In experiments on RuPrBa2O6 (P21/c), the ordered moment is 2.2 μB (powder, for Pr, 7 K, neutron diffraction). HSE06 gives tetragonal RuPrBa₂O₆ [No. 123] (P4/mmm-ordered, unlike-pair fraction 67%) a highest spin moment of any atom of 1.530 μB. r²SCAN predicts that CdFeC2O6 [R-3] (spins ferromagnetic) has a highest spin moment of any atom of 3.592 μB. HISS gives beta1-UK₂F₆ a highest spin moment of any atom of 1.710 μB. HSEsol predicts that tetragonal ZnPtMnTi [No. 119] has a highest spin moment of any atom of 4.184 μB.